{"formula": "LiAgCl2", "sg": "Pmn21", "xc": "GGA-PBE", "mean atomic volume [Å3/atom]": 24.1}
{"formula": "Ni2PtFe", "sg": "Pmmm, orthorhombic", "case": "under biaxial strain of +1.2% in the (001) plane", "xc": "LDA", "mean atomic volume [Å3/atom]": 11.8}
{"formula": "SnInCuAu2", "sg": "P3m1, trigonal", "case": "under biaxial strain of -4.5% in the (11-20) plane", "xc": "r²SCAN", "mean atomic volume [Å3/atom]": 19.5}
{"formula": "Cu3Ni3Co2", "sg": "P4mm, tetragonal", "case": "under biaxial strain of -1% in the (110) plane", "xc": "EAM (force field)", "mean atomic volume [Å3/atom]": 11.2}
{"formula": "KNbO3", "sg": "Pm-3m", "case": "+0.75% biaxial strain in the (001) plane", "xc": "AM05", "mean atomic volume [Å3/atom]": 12.9, "experiment": "unstrained KNbO3 (P4mm): volume = 12.98 Å³/atom (diffraction)"}
{"formula": "Ba3GeSe4", "sg": "Pm-3m", "xc": "MACE-MPA-0 (machine-learned potential)", "mean atomic volume [Å3/atom]": 34.2}
{"formula": "ordered Sn0.5Si0.5P", "sg": "P3m1, trigonal", "xc": "r²SCAN", "mean atomic volume [Å3/atom]": 26.8}
{"formula": "AgNaCl2", "sg": "P-3m1, trigonal", "xc": "GGA-PBE", "mean atomic volume [Å3/atom]": 22.6}
{"formula": "ordered ZnS0.5Te0.5", "sg": "P3m1, trigonal", "xc": "r²SCAN", "mean atomic volume [Å3/atom]": 24.0}
{"formula": "Sc4In3N7", "sg": "C2/m", "case": "-2% uniaxial strain along [010]", "xc": "GGA-PBE", "mean atomic volume [Å3/atom]": 12.1}
{"formula": "SrCaTi2O6", "sg": "Cmcm", "case": "+1% biaxial strain in the (001) plane", "xc": "CHGNet 0.3.0+D3(BJ) (machine-learned potential)", "mean atomic volume [Å3/atom]": 11.7}
{"formula": "monoclinic ZrO2", "sg": "P21/c", "case": "+1.5% biaxial strain in the (001) plane", "xc": "GGA-PBEsol", "mean atomic volume [Å3/atom]": 11.8, "experiment": "unstrained ZrO2 (P21/c): volume = 11.73 Å³/atom (298 K, diffraction)"}
{"formula": "ZrWGeSi3", "sg": "Amm2", "xc": "GGA-PBEsol", "mean atomic volume [Å3/atom]": 15.1}
{"formula": "face-centered cubic Rh", "xc": "LAK", "mean atomic volume [Å3/atom]": 14.5, "experiment": "volume = 13.75 Å³/atom (diffraction)"}
{"formula": "L21 SnFe2Ti", "xc": "r²SCAN", "mean atomic volume [Å3/atom]": 13.5, "experiment": "volume = 14.01 Å³/atom (diffraction)"}
{"formula": "ordered BaZr0.5Hf0.5O3", "sg": "Fm-3m, cubic", "xc": "r²SCAN", "mean atomic volume [Å3/atom]": 14.7}
{"formula": "LaSbFe2O6", "sg": "R3, rhombohedral", "xc": "PET-OMat-S (machine-learned potential)", "mean atomic volume [Å3/atom]": 12.7}
{"formula": "TiSiN2O", "sg": "Cc", "case": "at 8 GPa", "xc": "GGA-PBEsol", "mean atomic volume [Å3/atom]": 12.4}
{"formula": "Sn8Ga8Co3Er4", "sg": "P4/mmm, tetragonal", "xc": "GGA-PBE", "mean atomic volume [Å3/atom]": 20.5}
{"formula": "Ni4CoSi10", "sg": "Immm, orthorhombic", "xc": "PET-OMat-S (machine-learned potential)", "mean atomic volume [Å3/atom]": 13.1}
{"formula": "NiTiGe", "sg": "Pnma, orthorhombic", "xc": "GGA-PBE", "mean atomic volume [Å3/atom]": 14.1}
{"formula": "LuBi2FeO6", "sg": "R3", "xc": "PET-OMat-S (machine-learned potential)", "mean atomic volume [Å3/atom]": 14.1}
{"formula": "ZrSi4C3Ge2", "sg": "R3m, rhombohedral", "xc": "rev-vdW-DF2", "mean atomic volume [Å3/atom]": 14.4}
{"formula": "ordered PtGe0.5Si0.5", "sg": "P2_1/m, monoclinic", "case": "under biaxial strain of +1.5% in the (010) plane", "xc": "GGA-PBEsol", "mean atomic volume [Å3/atom]": 15.8}